Calculated properties

[DFT (LDA)] zinc-blende BeSe, under 12 GPa pressure: V/N = 14.7 Å3/atom
[DFT-r2SCAN] rock-salt ZnSe: V/N = 18.8 Å3/atom [expt.: ZnSe (F-43m): volume 22.55 Å³/atom (diffraction)]
[PET-OMAD-S (machine-learned potential)] Nb3TiC4 in Pm-3m: V/N = 10.8 Å3/atom
[DFT-PBEsol] zinc-blende GaP, under 2 GPa pressure: V/N = 19.6 Å3/atom [expt.: GaP (F-43m) at ambient pressure: volume 20.24 Å³/atom (diffraction)]
[PET-MAD-S 1.6 (machine-learned potential)] rock-salt HfN in Fm-3m: V/N = 11.6 Å3/atom [expt.: volume 11.53 Å³/atom (diffraction)]
[DFT-r2SCAN] AgCs2SbCl6 double perovskite in Fm-3m, under 4 GPa pressure: V/N = 27.6 Å3/atom [expt.: AgCs2SbCl6 (Fm-3m) at ambient pressure: volume 30.32 Å³/atom (213 K, diffraction)]
[DFT-PBEsol] hexagonal-diamond Ge in P63/mmc: V/N = 22.8 Å3/atom [expt.: Ge (Fd-3m): volume 22.64 Å³/atom (298 K, diffraction)]
[SevenNet-0 (machine-learned potential)] PdTe2 in P-3m1: V/N = 25.6 Å3/atom [expt.: volume 23.90 Å³/atom (113 K, diffraction)]